Formula	Symmetry	Method	Remark	Result	experiment
monoclinic KSbS2	Cc	HSE06	-	calculated band gap 2.39 eV	KSbS2 (C2/c): band gap = 1.67 eV (polycrystal, 300 K, database entry flagged as not calculated)
Cs2GdCl5	Cmcm	r2SCAN+rVV10	the magnetic order is undecided	maximum magnetic moment on an individual atom 6.93 μ_B; μ0M 0.00 T; E(lowest non-FM order) − E(FM) 0.0 meV per magnetic atom	-
monoclinic Na5LiO3	C2/m	PBE	-	V/N 13.6 Å³ per atom	-
hexagonal BaPbMn2O6	P6_3/mmc	PBE	-	net magnetization 0.00 μB/atom	-
trigonal Li3YSb2	P-3m1	PBE	-	V/N 21.3 Å³ per atom	-
Tl3BiO3	P31m	rev-vdW-DF2	-	calculated band gap 1.87 eV	-
orthorhombic Cs2AgNbSe4	Fddd	r2SCAN	-	V/N 35.9 Å³ per atom	volume = 34.89 Å³/atom (diffraction)
tetragonal KYCo2O5	P4/mmm	r2SCAN+U+rVV10	-	formation enthalpy -2.04 eV atom⁻¹	-
rhombohedral In2Sn7	R-3m	r2SCAN	-	net magnetization 0.00 μB/atom	-
monoclinic Nb(BO3)(TeO3)	Pc	HSE06	-	calculated band gap 4.49 eV	-
AgPbI3	R-3	r2SCAN+rVV10	-	shear modulus of elasticity 7 GPa; elastic modulus (E) 19 GPa	-
orthorhombic NaLaAs2	Cmcm	PBE	-	net magnetization 0.00 μB/atom	-